DFT results

Within DFT (PBEsol), Ru2Ni [I4/mmm] is found to have a formation energy of 0.13 eV per atom. RbTe2O6 [Fd-3m] was studied in MACE-MPA-0 (machine-learned potential), where its formation energy equals -1.36 eV per atom. Within SevenNet-0+D3(BJ) (machine-learned potential), HfSiO4 [F-43m] is found to have a formation energy of -3.08 eV per atom. When HfSiO4 (I41/amd) is measured, the formation enthalpy is -2050 kJ/mol (powder, 298 K, drop solution calorimetry). Within PET-OMat-S (machine-learned potential), Bi3In2Ag2Au3 [C2/m] is found to have a formation energy of 0.01 eV per atom.